First-principles data

1. Cd1 Cu2 Ge1 Se2 Te2 (C2): DFT-r2SCAN theoretical band gap 0.2 eV
2. Cu1 Np1 S2 (P2₁/c): DFT-HSE06 theoretical band gap 1.4 eV
3. Pr2Co2GaC (Immm): DFT-r2SCAN (remark: 4f levels left out) theoretical band gap 0.0 eV
4. Sb1 Zr1 (Cmcm): rev-vdW-DF2 theoretical band gap 0.0 eV
5. Ag2 Sn1 Te4 Tl2 (P2/c): DFT-HSE06 theoretical band gap 0.1 eV
6. cubic spinel zinc germanate: DD-r²SCANH with spin-orbit coupling theoretical band gap 4.6 eV [lab value: Zn2GeO4 (willemite, R-3): band gap 4.6 eV]
7. Ge1 Mn1 Ni6 (Fm3̄m): DFT-r2SCAN theoretical band gap 0.0 eV
8. Ca1 O3 Sn2 (Pnma), start: r²SCAN: GW (G₀W₀@r²SCAN) theoretical band gap 2.5 eV
9. Cu1 Ho2 K1 Se4 (Cmcm): DFT-HSE06 (remark: 4f levels left out) theoretical band gap 1.7 eV
10. As1 Te1 Y1 (Pnma): r²SCANh theoretical band gap 0.7 eV
11. V10Ga6C (P-31m): DFT-r2SCAN theoretical band gap 0.0 eV
12. Ag2 Ga1 In1 Te4 (I4̄): DFT-HSE06 theoretical band gap 1.1 eV [lab value: AgGa0.5In0.5Te2 (alloy, I-42d): band gap 1.12 eV (film, 295 K, optical absorption edge)]